Simulation summary

When MnUO4 (R-3m) is calculated with r2SCAN+U, the maximum local moment m_max is 4.29 μ_B, the μ0M is 0.00 T and the energy advantage of parallel spin alignment over the best alternative arrangement is -3 meV per magnetic atom. We ran r2SCAN meta-GGA on La3Fe5O12 (R3, no. 146) and found that its maximum local moment m_max is 3.85 μ_B, its μ0M is 0.25 T and its energy advantage of parallel spin alignment over the best alternative arrangement is -290 meV per magnetic atom. We ran GGA-PBE on Gd2O2Te (I4/mmm, no. 139) and found that its maximum local moment m_max is 6.77 μ_B, its μ0M is 0.00 T and its energy advantage of parallel spin alignment over the best alternative arrangement is -8 meV per magnetic atom. We ran r2SCAN+U on Ba4FeO5 (Cmcm, no. 63) and found that its maximum local moment m_max is 3.37 μ_B, its μ0M is 0.00 T and its energy advantage of parallel spin alignment over the best alternative arrangement is -64 meV per magnetic atom. When Na2RuF6 (P-31m, no. 162) is calculated with r2SCAN meta-GGA, the maximum local moment m_max is 1.19 μ_B, the μ0M is 0.00 T and the energy advantage of parallel spin alignment over the best alternative arrangement is -1 meV per magnetic atom. We ran r2SCAN meta-GGA on Na2Tl3MnO4 (P1) and found that its maximum local moment m_max is 3.06 μ_B, its μ0M is 0.00 T and its energy advantage of parallel spin alignment over the best alternative arrangement is -8 meV per magnetic atom. We ran r2SCAN meta-GGA on MgZrFeSn (F-43m) and found that its maximum local moment m_max is 2.04 μ_B, its μ0M is 0.00 T, its modulus of the electron spin polarization P(EF) is 0.0 % and its energy advantage of parallel spin alignment over the best alternative arrangement is -102 meV per magnetic atom. When RbFeTe2 (I-4m2, no. 119) is calculated with HSE06 hybrid DFT, the maximum local moment m_max is 3.70 μ_B, the μ0M is 0.00 T and the energy advantage of parallel spin alignment over the best alternative arrangement is -300 meV per magnetic atom. We ran r2SCAN+U on VMoO5 (P4/n) and found that its maximum local moment m_max is 0.66 μ_B, its μ0M is 0.00 T and its energy advantage of parallel spin alignment over the best alternative arrangement is -13 meV per magnetic atom. As measured, it has an ordered moment of 0.41 μB (for V, 2 K, neutron powder diffraction). When MnInSn (P4/nmm, no. 129) is calculated with GGA-PBE, the maximum local moment m_max is 3.36 μ_B, the μ0M is 0.00 T, the modulus of the electron spin polarization P(EF) is 0.0 % and the energy advantage of parallel spin alignment over the best alternative arrangement is -40 meV per magnetic atom. When YMn2Co3 (P6/mmm, no. 191) is calculated with r2SCAN meta-GGA, the maximum local moment m_max is 3.35 μ_B, the μ0M is 1.44 T, the modulus of the electron spin polarization P(EF) is 52 % and the energy advantage of parallel spin alignment over the best alternative arrangement is 96 meV per magnetic atom. We ran r2SCAN meta-GGA on Ba5Sb3 (P63/mcm, no. 193) and found that its maximum local moment m_max is 0.06 μ_B and its μ0M is 0.03 T.